Simulation summary

NbW2MoSe8 (Pmm2), +1.5% biaxial strain in the (010) plane; r2SCAN+D3(BJ); average volume per atom: 21 Å3/atom
defect chalcopyrite HgAl₂Se₄, +3% biaxial strain in the (110) plane; MACE-MPA-0 (machine-learned potential); strain energy per atom: 11.03 meV per atom; mean in-plane stress (negative in compression): 2.142 GPa
Ta₃MoO₈ (#71), at 20 GPa; PET-OMat-S (machine-learned potential); average volume per atom: 11 Å3/atom
Cd4S3Se (P3m1); GLLB-SC; electron effective mass m*: 0.15 mₑ
GeS2 (P42/nmc); PBE+D3; average volume per atom: 23 Å3/atom [expt.: GeS2 (I-42d): volume 22.88 Å³/atom (diffraction)]
ordered HfW₀.₅Mo₁.₅N₃ (#156), -1.6% uniaxial strain along [0001]; vdW-DF2; near-Fermi-level density of states (DOS, window half-width ≈ 0.4 eV): 0.415 states/eV per atom
Cu2InGaSe4 (I-4), +1.5% uniaxial strain along [001]; PBEsol; average volume per atom: 23 Å3/atom
PtRuNi2Si4 (Pm); PBE; theoretical electronic band gap: 0.0 eV
ordered Ta₀.₅Nb₀.₅Ru (#99), at 4 GPa; WC; theoretical electronic band gap: 0.0 eV
Tl₂NiPbTe₄ (#121); LDA; near-Fermi-level density of states (DOS, window half-width ≈ 0.2 eV): 0.687 states/eV per atom
Cu2CdSnO4 (P-31m); r2SCAN; average volume per atom: 14 Å3/atom
CuZnO₂ (#156), +3.38% shear strain between [1-100] and [0001]; PBEsol; near-Fermi-level density of states (DOS, window half-width ≈ 0.4 eV): 0.696 states/eV per atom; strain energy per atom: 0.891 meV per atom; τ: 0.740 GPa
MgZn₂S₂Se (#44); PBEsol; average volume per atom: 21 Å3/atom
rutile WO₂ (#136); PBE; volumetric mass density: 10.63 g/cm3; average nearest-neighbour interatomic distance: 1.980 Å; lattice parameter along the a axis: 4.997 Å; c: 2.701 Å; mean W-site bond distance (CN = 6): 2.032 Å [expt.: WO2 (MoO2 type, monoclinic, P21/c): density 10.82 g/cm³ (X-ray)]
AgH₄InO₄ (#10); LDA (remark: doubtful: the gap is so narrow that the bands may be inverted); electron effective mass m*: 0.35 mₑ
Co₂NiAg (#160); vdW-DF-C09; theoretical electronic band gap: 0.0 eV
CoNiIn (P3m1), +3% biaxial strain in the (0001) plane; SevenNet-l3i5 (machine-learned potential); average volume per atom: 15 Å3/atom
Cd₂AsCl (#160), -2.4% biaxial strain in the (0001) plane; PBEsol; strain component in the direction normal to (0001): 2.429 %
Rb₂CaZnF₆ (#123); PET-MAD-S 1.6 (machine-learned potential); compression modulus: 63 GPa
ordered CdS₀.₂₅Se₀.₂₅Te₀.₅ (#6); LDA; electron effective mass m*: 0.06 mₑ
CrO (#131), -0.8% biaxial strain in the (001) plane; PBEsol; maximum site-projected spin moment: 2.995 μB; strain energy per atom: 0.584 meV per atom; mean in-plane stress (negative in compression): -0.832 GPa
ZnO (#194); PBE+D3(BJ); volumetric mass density: 4.758 g/cm3; average nearest-neighbour interatomic distance: 1.888 Å; lattice parameter along the a axis: 3.270 Å; c: 6.134 Å; shortest interatomic distance involving Zn: 1.888 Å [expt.: ZnO (P63mc): density 5.61 g/cm³ (bulk)]
YRe₂SiC (#63); SevenNet-l3i5 (machine-learned potential); average volume per atom: 16 Å3/atom
ZrTiCN (#123); MACE-MPA-0 (machine-learned potential); E_f: -1.3 eV atom⁻¹